Calculated properties

DFT-PBE run on ordered CdSe₀.₂Te₀.₈ (Cm, no. 8), S substituting for Te (site 3 of 4), substitution level 1/12 finished: length of lattice vector a = 15.21 Å, length of lattice vector b = 4.592 Å, cell length c = 11.23 Å, doped-site bond distance d_avg, averaged over the 4 nearest neighbours = 2.613 Å, volumetric strain based on volume per atom = -2.160 %
DFT (LDA) run on calcium zirconate (P3m1, no. 156) finished: length of lattice vector a = 3.526 Å, cell length c = 5.599 Å, calculated density = 4.940 g/cc, nearest-neighbor distance averaged over all atoms = 2.123 Å, shortest interatomic distance d_min = 1.981 Å; vs experimental value: CaZrO3 (perovskite type, Pnma): density 4.621 g/cm³ (X-ray cell volume)
DFT-PBEsol run on Ni₃CoSi₄ (Pm, no. 6), Al substituting for Co, at a (100) biaxial strain of +2% (ordered structure's axes), site fraction 1/4 finished: length of lattice vector a = 5.108 Å, length of lattice vector b = 3.304 Å, cell length c = 5.738 Å, doped-site bond distance d_avg, averaged over the 10 nearest neighbours = 2.551 Å, volumetric strain based on volume per atom = 1.217 %
PBE+D3(BJ) run on SbVSe₄ (P2/m, no. 10) finished: length of lattice vector a = 5.600 Å, length of lattice vector b = 3.598 Å, cell length c = 6.690 Å, calculated density = 6.023 g/cc, nearest-neighbor distance averaged over all atoms = 2.540 Å, conventional unit cell angle β = 92.29 degrees
DFT-PBE run on Sn₂Ni₃Cu₂ (C2/m, no. 12) finished: length of lattice vector a = 11.54 Å, length of lattice vector b = 4.066 Å, cell length c = 4.960 Å, calculated density = 7.893 g/cc, nearest-neighbor distance averaged over all atoms = 2.475 Å, conventional unit cell angle β = 102.2 degrees
DFT-PBE run on Zr3O (P6322) finished: length of lattice vector a = 5.652 Å, cell length c = 5.218 Å; vs experimental value: Zr3O (P6322): a = 5.617, c = 5.185 Å (powder, doped, neutron diffraction)
DFT-PBE run on niobium, (111)-oriented slab, roughly 10 angstroms thick finished: length of lattice vector a = 4.671 Å, nearest-neighbor distance averaged over all atoms = 2.736 Å, vertical height h between the lowest and highest atoms = 8.893 Å
DFT-PBE run on Nb₃S₂O₂ (Pm, no. 6) finished: length of lattice vector a = 8.979 Å, length of lattice vector b = 3.165 Å, cell length c = 9.117 Å, conventional unit cell angle β = 113.9 degrees
PBE+D3(BJ) run on Bi2SbAsSeTe5 (Pm) finished: length of lattice vector a = 7.328 Å, length of lattice vector b = 4.228 Å, cell length c = 10.16 Å, calculated density = 7.241 g/cc, nearest-neighbor distance averaged over all atoms = 2.955 Å, conventional unit cell angle β = 104.1 degrees
DFT-PBEsol run on NaCoCl3 (Cmcm), Ca substituting for Na, 1 in 6 finished: length of lattice vector a = 3.601 Å, length of lattice vector b = 11.89 Å, cell length c = 8.916 Å, doped-site bond distance d_avg, averaged over the 8 nearest neighbours = 2.859 Å, volumetric strain based on volume per atom = -0.381 %
DFT-PBE run on lanthanum aluminate (I4/mcm, no. 140) finished: length of lattice vector a = 5.387 Å, cell length c = 7.672 Å, calculated density = 6.381 g/cc, nearest-neighbor distance averaged over all atoms = 2.042 Å, average distance from La to its 12 nearest neighbors = 2.704 Å; vs experimental value: LaAlO3 (pseudocubic perovskite, R-3c): density 6.51 g/cm³ (single crystal, 298 K)
DFT-PBE run on Mn3Ir (P63/mmc) finished: length of lattice vector a = 5.166 Å, cell length c = 4.042 Å, calculated density = 12.69 g/cc, nearest-neighbor distance averaged over all atoms = 2.460 Å, shortest interatomic distance d_min = 2.425 Å; vs experimental value: Mn3Ir (L12 (AuCu3 type), Pm-3m): density 11070 kg/m³
DFT-PBE run on Zn₄Hg₄S₇Se (P3m1, no. 156) finished: length of lattice vector a = 4.049 Å, cell length c = 26.86 Å
DFT-PBE run on stannite copper manganese tin sulfide, Br substituting for S, Br doping level: 25% finished: length of lattice vector a = 5.773 Å, cell length c = 11.05 Å, doped-site bond distance d_avg, averaged over the 4 nearest neighbours = 2.808 Å, volumetric strain based on volume per atom = 11.28 %
DFT-PBE run on Hf2Zr2CN3 (R3m), O substituting for N (next to 3 Hf and 3 Zr), 1 in 12 finished: length of lattice vector a = 3.254 Å, cell length c = 31.83 Å, doped-site bond distance d_avg, averaged over the 6 nearest neighbours = 2.358 Å, volumetric strain based on volume per atom = 0.122 %
DFT-PBEsol run on CuAu-ordered In₀.₅Ga₀.₅P, Si substituting for P, substitution level 1/16 finished: length of lattice vector a = 3.987 Å, cell length c = 5.710 Å, doped-site bond distance d_avg, averaged over the 4 nearest neighbours = 2.455 Å, volumetric strain based on volume per atom = 0.394 %
DFT-PBE run on CoPt2Ni (Pmmm) finished: length of lattice vector a = 2.703 Å, length of lattice vector b = 3.673 Å, cell length c = 5.411 Å, calculated density = 15.70 g/cc, nearest-neighbor distance averaged over all atoms = 2.651 Å, shortest interatomic distance d_min = 2.650 Å
DFT-PBE run on Cu₂TiMg (P4/mmm, no. 123), Ta substituting for Ti, Ta doping level: 25% finished: length of lattice vector a = 3.090 Å, cell length c = 6.404 Å, doped-site bond distance d_avg, averaged over the 8 nearest neighbours = 2.668 Å, volumetric strain based on volume per atom = 0.177 %
PBE+D3(BJ) run on Ga₃InTe₂Se₂ (P3m1, no. 156), Sn substituting for Ga (next to 1 Ga and 3 Te), substitution level 1/12 finished: length of lattice vector a = 4.011 Å, cell length c = 16.33 Å, doped-site bond distance d_avg, averaged over the 4 nearest neighbours = 2.783 Å, volumetric strain based on volume per atom = 1.275 %
DFT-PBEsol run on antifluorite Li2Te (Fm-3m), As substituting for Te, 25% As finished: length of lattice vector a = 6.329 Å, doped-site bond distance d_avg, averaged over the 8 nearest neighbours = 2.631 Å, volumetric strain based on volume per atom = -5.416 %
DFT-PBE run on GeSi3 (R-3), In substituting for Ge, 1 in 8 finished: length of lattice vector a = 9.662 Å, cell length c = 5.797 Å, doped-site bond distance d_avg, averaged over the 4 nearest neighbours = 2.653 Å, volumetric strain based on volume per atom = 1.201 %
DFT-PBE run on Bi₂Te₂Se, two-dimensional (2D) nanosheet finished: length of lattice vector a = 4.349 Å, length of lattice vector b = 7.536 Å, nearest-neighbor distance averaged over all atoms = 3.042 Å, vertical height h between the lowest and highest atoms = 7.434 Å, average distance from Bi to its 6 nearest neighbors = 3.132 Å
DFT-PBEsol run on Bi₂Sb₂Se₃Te₃, Br substituting for Te (site 2 of 3) in a sheet, substitution level 1/6 finished: length of lattice vector a = 4.226 Å, length of lattice vector b = 7.200 Å, vertical height h between the lowest and highest atoms = 7.370 Å, doped-site bond distance d_avg, averaged over the 6 nearest neighbours = 3.210 Å, change in the in-plane area per atom = 1.051 %
DFT-PBEsol run on hafnium carbide (P6₃mc, no. 186) finished: length of lattice vector a = 3.780 Å, cell length c = 9.238 Å, calculated density = 11.07 g/cc, nearest-neighbor distance averaged over all atoms = 2.182 Å, shortest interatomic distance d_min = 2.179 Å; vs experimental value: HfC (cubic, Fm-3m): density 12.7 g/cm³